DFT results

compound; space group; system; theory; remark; result; experiment
trigonal InGa5P3Bi3; P3m1; -; vdW-DF3-opt2; -; calculated E_gap 0.00 eV; -
monoclinic ordered In0.5Ga0.5VO4; C2/m; -; PET-OMAD-S (machine-learned potential); -; "shear sound speed (polycrystalline) 3.266 km/s; elastic-constant Debye temperature TD 465.7 K"; -
wurtzite AlAs; -; -; DFT-LDA; -; V/N 22.4 Å³ per atom; AlAs (F-43m): volume = 22.67 Å³/atom (diffraction)
ScTaAl4; F-43m; -; BEEF-vdW; -; N(E) within ~0.2 eV of EF 0.278 states/eV per atom; -
rhombohedral ordered Cd0.2Zn0.8Se0.2Te0.8; R3m; -; DFT (PBEsol); -; "directional harmonic mean hole mass ⟨1/mh*⟩⁻¹ 0.202 m_e; VRH shear modulus G 21.49 GPa; Hill-averaged Young's modulus 56.33 GPa; C11 81.53 GPa; C12 33.91 GPa"; -
tetragonal TaF4; I4/mmm; biaxially strained by -3% in the (001) plane; r2SCAN+D3(BJ); doubtful; "c-axis length 7.815 Å; out-of-plane strain normal to (001) -0.875 %"; -
tetragonal RbKCaH4; I4mm; sheared by +5.4% between the [001] and [100] axes; DFT (r2SCAN); without LO-TO splitting; highest-frequency Γ mode without LO–TO splitting 1211 cm-1; -
rhombohedral Sr2PtAl; R3m; [11-20] axis strained uniaxially by -1%; DFT (PBEsol); -; calculated E_gap 0.00 eV; -
orthorhombic TiTa2NbC4; Pmm2; -; DFT (PBEsol); -; "lowest q = 0 optical phonon frequency ν_opt (minus sign if imaginary) 120.8 cm-1; electron-phonon coupling strength λ 0.611; electron mean free path at 300 K 5.329 nm"; -
monoclinic Mg3Nb2O8; C2/m; [001] axis strained uniaxially by -3%; MACE-MPA-0 (machine-learned potential); -; lowest q = 0 optical phonon frequency ν_opt (minus sign if imaginary) 112.7 cm-1; -
orthorhombic ordered TiAuIn0.5Ga1.5; Fmmm; -; PET-MAD-S 1.6 (machine-learned potential); -; E_form -0.35 eV per atom; -
tetragonal PbO2; I41/amd; biaxially strained by +1.5% in the (100) plane; DFT (r2SCAN); doubtful: the gap is so narrow that the bands may be crossed or inverted; calculated Eg (direct) 0.344 eV; -